First-principles data

Compound & Symmetry & Case & experiment & Method & Remark & Result \\
\hline
CsRb3H4Se4 & P1 & - & - & r²SCAN & - & lattice constant a 7.252 Å; lattice constant b 7.253 Å; lattice constant c 7.785 Å; density 3.193 g/cm³; mean distance to the nearest neighbour 2.035 Å; shortest distance from Rb to its first shell of neighbours 3.086 Å \\
Ag$_2$CoCuN$_2$Pb$_4$ & I4/mmm, #139 & - & - & r²SCAN & doubtful: two programs disagree under PBEsol & lattice constant a 7.634 Å; lattice constant c 6.915 Å; mean distance from the Pb site to its 2 nearest neighbours 2.699 Å \\
Ag$_2$BeSnTe$_4$ & I-42m, #121 & - & - & r²SCAN & - & lattice constant a 6.087 Å; lattice constant c 13.10 Å; density 5.841 g/cm³; mean distance to the nearest neighbour 2.598 Å \\
PtRuSc$_2$ & P4/mmm, #123 & - & - & GGA-PBEsol & - & lattice constant a 3.234 Å; lattice constant c 6.299 Å; density 9.733 g/cm³; mean distance to the nearest neighbour 2.760 Å; shortest distance from Sc to its first shell of neighbours 2.744 Å; longest distance from Sc to its first shell of neighbours 3.264 Å \\
OSn$_2$Ti$_6$ & P-3m1, #164 & - & - & r²SCAN & - & lattice constant a 5.914 Å; lattice constant c 4.765 Å; density 6.219 g/cm³; mean distance to the nearest neighbour 2.281 Å \\
In$_2$N$_4$ScY & R-3m, #166 & under an applied pressure of 5 GPa & - & GGA-PBEsol & - & lattice constant a 3.300 Å; lattice constant c 31.21 Å; density 7.100 g/cm³; mean distance to the nearest neighbour 2.295 Å; shortest distance from N to its first shell of neighbours 2.250 Å; longest distance from N to its first shell of neighbours 2.337 Å \\
CdMgO$_2$ & R3m, #160 & under biaxial strain of +1.2% in the (0001) plane & - & r²SCAN & - & lattice constant a 3.413 Å; lattice constant c 16.92 Å; density 4.923 g/cm³; mean distance to the nearest neighbour 2.028 Å; shortest distance from O to its first shell of neighbours 1.943 Å; longest distance from O to its first shell of neighbours 2.209 Å \\
Cs2Li3I5 & C2/m & at 2 GPa & Cs2Li3I5 (C2/m): a = 16.668, b = 4.721, c = 10.987 Å (on the paper's own axes) & GGA-PBEsol & - & lattice constant a 16.05 Å; lattice constant b 4.463 Å; lattice constant c 10.21 Å; density 4.620 g/cm³; mean distance to the nearest neighbour 2.872 Å; shortest distance from Li to its first shell of neighbours 2.644 Å \\